Calculated properties

Within WC, tetragonal CdBa2Se2F2 [P-4m2, #115] is found to have an average volume per atom of 24.4 Å^3/atom.
AlTi4N3 MAX phase was studied in PBEsol, where its average volume per atom equals 11.1 Å^3/atom. In experiments on it, the volume is 11.33 Å³/atom (diffraction).
rhombohedral HfZrO4 [R-3m, #166] was studied in PBEsol, where its average volume per atom equals 10.7 Å^3/atom.
tetragonal ZnAu5Sr [I-4m2, #119] was studied in PBEsol, where its average volume per atom equals 19.1 Å^3/atom.